At the r²SCAN+rVV10 level, Sb$_2$TeSe$_2$ (space group R$\bar{3}$m) shows a net spin moment of 0.0 Bohr magnetons per atom.
At the HSE level, CaTa$_2$O$_6$ (space group Pbcn) shows a theoretical E$_g$^dir of 6.08 eV, a theoretical band-gap energy (incl. SOC) of 6.02 eV, a volumetric mass density of 7.23 g/cm³ and an energy relative to competing phases of 20 meV atom⁻¹. Measurements on CaTa2O6 (phase not stated) find a band gap of 4.0 eV.
According to r²SCAN, Tl$_2$ThTe$_3$ (space group C2/m) has an incompressibility of 27 GPa.
According to r²SCAN, Lu5Ta2N5 (space group I4/mmm) has an average volume per atom of 14 Å³/atom.
At the r²SCAN level, IrCu$_3$ (space group Pnma) shows an incompressibility of 203 GPa.
At the r²SCAN+rVV10 level, Be$_4$PoTe$_3$ (space group P$\bar{4}$3m) shows an incompressibility of 59 GPa.
At the G0W0 with spin-orbit coupling level, K$_5$Bi$_4$InSe$_2$S$_8$ (space group R$\bar{3}$m) shows a theoretical energy band gap of 1.7 eV.
According to r²SCAN, Yb$_2$Ge$_2$O$_7$ (space group Fd$\bar{3}$m) has a volumetric mass density of 8.41 g/cm³ and a cohesive energy per atom of 5.54 eV atom⁻¹.
At the r²SCAN level, monoclinic ZrO2 (space group P21/c) shows an incompressibility of 190 GPa. In experiments on ZrO2 (P21/c), the bulk modulus is 187 GPa (single crystal, average of single-crystal elastic constants from Brillouin scattering).
At the HSE level, LaBiAl$_2$O$_6$ (space group Imm2) shows a theoretical energy band gap of 4.8 eV.
According to r²SCAN, Ti$_4$MoN$_6$ (space group C2/m) (remark: the magnetic order is undecided) has a net spin moment of 0.0 Bohr magnetons per atom.
At the r²SCAN+U+rVV10 level, β-FeMoO4 (space group C2/m) shows a highest magnetic moment on any atom of 3.45 μB, a magnetization of 0.00 T and a FM stabilisation energy against the most favourable competing order of -1 meV per magnetic atom.
At the GGA-PBEsol level, TaNi2Ru (space group P4/mmm) shows a formation energy from the elements of -0.3 eV atom⁻¹.
According to r²SCAN+rVV10, Mg2InVN4 (space group I-42m) has a formation energy from the elements of -0.9 eV atom⁻¹.
According to r²SCAN, HgSc₂HfS₆ (space group Imma, No. 74) has an incompressibility of 60 GPa.
According to r²SCAN, Ca$_3$CdS$_4$ (space group Pm$\bar{3}$m) has a net spin moment of 0.0 Bohr magnetons per atom.
According to r²SCAN, NaLi2Tl3Cu2In2S10 (space group C2) has an average volume per atom of 23 Å³/atom.
At the r²SCAN level, LuPdSn (space group F$\bar{4}$3m) shows an incompressibility of 97 GPa.
According to r²SCAN+rVV10, the (11-20) surface of Ru2TeS3 (space group R3) (remark: may be polar) has an E$_{surf}$ of 1.5 J/m2.
At the HSE level, Na$_3$In$_2$V$_3$O$_{12}$ (space group Ia$\bar{3}$d) shows a theoretical energy band gap of 4.6 eV.
According to r²SCAN, Si$_6$N$_7$ (space group P6/m) has a net spin moment of 0.0 Bohr magnetons per atom.
At the r²SCAN level, the Mn$_6$TiO$_8$ (100) surface (space group Fm$\bar{3}$m) shows an E$_{surf}$ of 0.8 J/m2.
According to the study of a defect (r²SCAN+rVV10, against HSE06's band edges), arsenic on the selenium site in ε-InSe has a formation energy of the defect with the Fermi level at mid-gap, under growth conditions that favour it of 0.78 eV.
According to HSE, π-ErBO$_3$ (remark: 4f levels left out) has a theoretical E$_g$^dir of 7.47 eV and a theoretical band-gap energy (incl. SOC) of 7.42 eV.
At the r²SCAN level, ordered Ta$_{0.5}$Nb$_{1.5}$CoSi$_2$ (space group Pmm2) (remark: the magnetic order is undecided) shows a highest magnetic moment on any atom of 0.26 μB, a magnetization of 0.04 T, an absolute spin polarisation at the Fermi level of 18 % and a FM stabilisation energy against the most favourable competing order of 0.0 meV per magnetic atom.
At the r²SCAN level, the LiCu$_3$S$_2$ (211) surface (space group Pn$\bar{3}$m) shows an E$_{surf}$ of 0.3 J/m2.
At the r²SCAN level, YFe$_4$B (space group P6/mmm) shows a formation energy from the elements of -0.2 eV atom⁻¹.
At the r²SCAN+rVV10 level, Rb$_5$Hf$_{24}$Cl$_{29}$ (space group C2/m) shows a volumetric mass density of 6.67 g/cm³, an energy relative to competing phases of 43 meV atom⁻¹, a cohesive energy per atom of 5.11 eV atom⁻¹ and a density of states at the Fermi level of 0.15 per eV per atom.
According to r²SCAN, ordered IrGe$_{0.5}$Si$_{0.5}$ (space group Pmn2$_1$) has a net spin moment of 0.0 Bohr magnetons per atom.
According to r²SCAN, TaSiSb (space group P4/nmm) has a formation energy from the elements of -0.3 eV atom⁻¹.
At the r²SCAN+rVV10 level, Mg$_7$Si$_2$As$_2$ (space group Fd$\bar{3}$m) shows an average volume per atom of 22 Å³/atom.
At the r²SCAN level, the (110) surface of Tm3GaO6 (space group Cmc21) (remark: 4f levels left out) shows a VBM depth below vacuum of 5.8 eV.